DFT results

When hexagonal FeGe (P6/mmm) (-3% biaxial strain in the (10-10) plane) is calculated with LAK, the density of states N(E) averaged over approximately EF ± 0.2 eV is 0.458 states/eV per atom, the spin polarisation in the vicinity of the Fermi level is 3.78 % and the maximum local spin moment is 2.426 μ_B. In the lab, unstrained FeGe (B35-type hexagonal kagome (CoSn type), P6/mmm) shows an ordered moment of 1.5 μB (single crystal, for Fe, neutron scattering).
When Os₃As₂ (P3̄m1, trigonal) ([0001]–[112̄0] shear strain: +3%) is calculated with r²SCAN+SOC, the density of states N(E) averaged over approximately EF ± 0.2 eV is 0.701 states/eV per atom, the strain energy Es is 3.977 meV/atom and the σ_shear is 2.644 GPa.